DFT results

Mn2Sb2O5 [P-3m1, #164] by rev-vdW-DF2 -> volume 13.7 Å3/atom
CoZnO2 [P3m1, #156] by PBE (remark: not the ground state) -> volume 12.1 Å3/atom
W4S3Se5 [P3m1, #156], -3% equibiaxial strain in (0001) by GFN1-xTB (tight binding) -> volume 17.1 Å3/atom
NbO2 [I41/amd, #141] by SevenNet-0 (machine-learned potential) -> volume 13.0 Å3/atom [expt.: NbO2 (I41/a): volume 11.68 Å³/atom (diffraction)]
tetragonal BaTiO3 [P4mm], at 2 GPa by PBEsol -> volume 12.5 Å3/atom [expt.: BaTiO3 (P4mm) at ambient pressure: volume 12.85 Å³/atom (diffraction)]
zinc-blende HfC [F-43m] by PBEsol -> volume 15.8 Å3/atom
HfZrV2O8 [C222] by PBEsol -> volume 12.3 Å3/atom
Ag [P6/mmm] by GFN1-xTB (tight binding) -> volume 19.4 Å3/atom [expt.: Ag (Fm-3m): volume 17.06 Å³/atom (diffraction)]
CdMnS2 [C2/m, #12], +1% equibiaxial strain in (001) by PET-OMat-S (machine-learned potential) -> volume 19.5 Å3/atom
BaSnO2S [P4/mmm, #123], at 10 GPa by LDA -> volume 16.1 Å3/atom
Zr4CN2 [I4/mmm, #139], +3% [110] uniaxial strain by LDA -> volume 13.7 Å3/atom
GaAlO3 [R-3] by PBEsol -> volume 9.1 Å3/atom
K3ClBr2 [P-6m2, #187] by PET-OMat-S (machine-learned potential) -> volume 36.1 Å3/atom
thortveitite-type Mg2As2O7 [C2/m, #12], -1% [100] uniaxial strain by r²SCAN -> volume 11.7 Å3/atom [expt.: unstrained Mg2As2O7 (C2/m): volume 11.77 Å³/atom (diffraction)]
GeTiO3 [P4mm] by PBEsol -> volume 12.4 Å3/atom
HfVO4 [P-4m2, #115] by MACE-MPA-0 (machine-learned potential) -> volume 10.5 Å3/atom
Pb2ZrTiO6 [R3m, #160] by SevenNet-l3i5 (machine-learned potential) -> volume 14.0 Å3/atom
LaRh2B2C [I4/mmm] by PBE -> volume 13.1 Å3/atom
CdZn3Se2Te2 [Pm, #6], +2.4% equibiaxial strain in (001) by SevenNet-0 (machine-learned potential) -> volume 28.7 Å3/atom
W3Mo5N8 [C2/m], +1% uniaxial strain along [001] by PBEsol -> volume 9.9 Å3/atom
GdRhIn5 [P4/mmm, #123] by PBEsol -> volume 22.4 Å3/atom
PbSiO3 [Pm-3m] by SevenNet-l3i5 (machine-learned potential) -> volume 10.5 Å3/atom [expt.: PbSiO3 (P2/c): volume 14.79 Å³/atom (diffraction)]
TiWC [P3m1, #156] by PBE -> volume 12.6 Å3/atom
TaWTe4 [P-6m2, #187] by rev-vdW-DF2 -> volume 26.5 Å3/atom